Computed values

- manganese dioxide [Pbcn, #60]: r²SCAN average volume per atom 9.0 A^3/atom [experiment: MnO2 (P42/mnm): volume = 9.26 Å³/atom (diffraction)]
- NbMnRu2 [Fm-3m]: r²SCAN average volume per atom 14.8 A^3/atom
- SrNi5 [F-43m]: r²SCAN average volume per atom 14.0 A^3/atom
- Ag₂AlTe₂I [I4̄m2, #119]: r2SCANh average volume per atom 32.1 A^3/atom
- HfZr₄Sb₄ [Cmcm, #63]: r²SCAN average volume per atom 22.1 A^3/atom
- Y₂CoGe₆ [Amm2, #38]: r²SCAN average volume per atom 19.1 A^3/atom
- SrCdSiS4 [I-4]: r²SCAN average volume per atom 24.0 A^3/atom
- SrCu₂Si₂ [I4/mmm, #139]: PBE average volume per atom 17.6 A^3/atom [experiment: volume = 17.64 Å³/atom (diffraction)]
- LiAlSiO₄ [Imma, #74]: r²SCAN average volume per atom 8.3 A^3/atom [experiment: LiAlSiO4 (Pna21): volume = 11.54 Å³/atom (diffraction)]
- KCu₃O₄ [Cmmm, #65]: r²SCAN average volume per atom 14.6 A^3/atom
- YMgAg [P6̄2m, #189]: r²SCAN average volume per atom 23.5 A^3/atom [experiment: volume = 23.37 Å³/atom (diffraction)]
- La₂CuSbS₅ [Ima2, #46]: r²SCAN average volume per atom 21.7 A^3/atom
- Be₂ThB₂O₇ [Pmn2₁, #31]: HSE06 average volume per atom 8.3 A^3/atom
- CsCrF₃ [P3₁21, #152]: r2SCAN+U average volume per atom 16.6 A^3/atom
- KH₂SeI [Pmma, #51]: rev-vdW-DF2 average volume per atom 30.7 A^3/atom
- LiAlGeO₄ [Imma, #74]: r²SCAN average volume per atom 9.3 A^3/atom [experiment: LiAlGeO4 (R-3): volume = 11.98 Å³/atom (diffraction)]